r2SCAN gives In4AsP3 [P-43m] an a-axis length of 5.954 Å.
PBE gives a C-for-Ge substitution (site 2 of 7) in rhombohedral Sn3Si4Ge7 [R3m] (4.76% C) an a-axis length of 4.107 Å, a c of 70.49 Å, a mean dopant-site bond length (CN = 4) of 2.177 Å and a volumetric strain based on volume per atom of -2.860 %.
PBEsol predicts that a W-for-Ti substitution in trigonal Zr2TiN3 [P-3m1] (1 in 4) has an a-axis length of 3.156 Å, a c of 7.655 Å, a mean dopant-site bond length (CN = 6) of 2.186 Å and a volumetric strain based on volume per atom of 0.125 %.
PBE gives a C-for-N substitution in rock-salt HfN (1 in 16) an a-axis length of 4.549 Å, a mean dopant-site bond length (CN = 6) of 2.255 Å and a volumetric strain based on volume per atom of 0.465 %.
PBEsol gives a Pt-for-Co substitution (next to 2 Co, 4 Fe and 6 Ni) in orthorhombic Fe2Co3Ni3 [Pmmm] (8.33% Pt) an a-axis length of 3.505 Å, a b-axis length of 3.519 Å, a c of 6.982 Å, a mean dopant-site bond length (CN = 12) of 2.531 Å and a volumetric strain based on volume per atom of 1.599 %.
PBEsol gives cubic HfMo2 [Fd-3m] an a-axis length of 7.489 Å. In the lab, HfMo2 (Fd-3m) shows a = 7.577 Å (diffraction).
r2SCAN gives a Ta-for-vanadium substitution in rhombohedral VCrCSi [R3m] (25% Ta) an a-axis length of 2.958 Å, a c of 18.69 Å, a mean dopant-site bond length (CN = 3) of 2.150 Å and a volumetric strain based on volume per atom of 3.149 %.
PBEsol predicts that rock-salt SnS [Fm-3m] has an a-axis length of 5.738 Å, a ρ of 5.301 g/cm³, a nearest-neighbor distance averaged over all atoms of 2.869 Å and a mean interatomic distance between sulfur and its 6 nearest neighbouring atoms of 2.869 Å. When it is measured, a = 5.8 Å (NaCl type, 298 K). When SnS (orthorhombic, Pnma) is measured, the density is 5.08 g/cm³.
PBEsol predicts that orthorhombic FeCoPtNi [Pmm2] has an a-axis length of 2.611 Å, a b-axis length of 3.506 Å, a c of 5.216 Å, a ρ of 12.82 g/cm³, a nearest-neighbor distance averaged over all atoms of 2.499 Å and a smallest interatomic separation of 2.461 Å.
PBE predicts that a Fe-for-Al substitution in monoclinic In2AlPAs2 [Cm] (25% Fe) has an a-axis length of 13.90 Å, a b-axis length of 4.204 Å, a c of 5.944 Å, a mean dopant-site bond length (CN = 4) of 2.405 Å and a volumetric strain based on volume per atom of -0.530 %.
r2SCAN gives trigonal Zr2TaC3 [P-3m1] an a-axis length of 3.265 Å and a c of 8.031 Å.
r2SCAN gives trigonal MgCdHgTe3 [P3m1] an a-axis length of 4.628 Å and a c of 11.27 Å.
PBE predicts that MgZn2O3 [Pmm2] has an a-axis length of 3.275 Å, a b-axis length of 9.809 Å and a c of 4.582 Å.
PBEsol predicts that monoclinic ordered Sn0.25Ge0.375Si0.375 [Cm] has an a-axis length of 15.22 Å, a b-axis length of 4.080 Å, a c of 7.089 Å and a conventional unit-cell parameter β of 117.6 °.
PBE predicts that orthorhombic NbTiGe2 [Cmmm] has an a-axis length of 3.646 Å, a b-axis length of 4.756 Å, a c of 7.662 Å, a ρ of 7.149 g/cm³, a nearest-neighbor distance averaged over all atoms of 2.627 Å and a smallest interatomic separation of 2.610 Å.
PBEsol gives an Al-for-Sn substitution in hexagonal ordered Sn0.5Ge0.5 [P63mc] (1 in 18) an a-axis length of 4.282 Å, a c of 7.093 Å, a mean dopant-site bond length (CN = 4) of 2.499 Å and a volumetric strain based on volume per atom of -1.202 %.
PBEsol gives PbSb2O6-type SrSb2O6 [P-31m] an a-axis length of 5.312 Å, a c of 5.370 Å, a ρ of 5.405 g/cm³, a nearest-neighbor distance averaged over all atoms of 2.069 Å and a smallest interatomic separation of 2.010 Å. In the lab, it shows a = 5.272, c = 5.366 Å (294 K, diffraction).
PBEsol predicts that triclinic ordered WGe0.8Si1.2 [P1] has an a-axis length of 3.246 Å, a b-axis length of 6.495 Å and a c of 10.27 Å.
rVV10 predicts that orthorhombic PdSe2 has an a-axis length of 6.301 Å, a b-axis length of 6.357 Å and a c of 6.350 Å. Measurements on PdSe2 (Pbca) find a = 5.72, b = 5.8, c = 7.67 Å (diffraction, on the paper's own axes).
PBEsol predicts that a vanadium-for-Ge substitution in rhombohedral Zn2HfGeO6 [R3] (1 in 4) has an a-axis length of 5.142 Å, a c of 13.77 Å, a mean dopant-site bond length (CN = 6) of 1.935 Å and a volumetric strain based on volume per atom of 0.293 %.
r2SCAN gives antifluorite Ca2Si an a-axis length of 7.168 Å, a ρ of 1.952 g/cm³, a nearest-neighbor distance averaged over all atoms of 3.104 Å and a smallest interatomic separation of 3.104 Å. Measurements on Ca2Si (PbCl2 type, Pnma) find a density of 2.17 g/cm³.
r2SCAN predicts that SnGe2SeTe2 [P3m1] has an a-axis length of 4.197 Å, a c of 11.09 Å, a ρ of 5.875 g/cm³, a nearest-neighbor distance averaged over all atoms of 2.821 Å and a smallest interatomic separation of 2.814 Å.
PBE gives monoclinic Na6Cl5Br [P2/m] an a-axis length of 5.760 Å, a b-axis length of 5.759 Å and a c of 9.093 Å.
rev-vdW-DF2 gives monoclinic GeBiSbTe4 [Pm] an a-axis length of 7.486 Å, a b-axis length of 4.315 Å, a c of 14.07 Å, a ρ of 6.789 g/cm³, a nearest-neighbor distance averaged over all atoms of 2.989 Å and a conventional unit-cell parameter β of 100.3 °.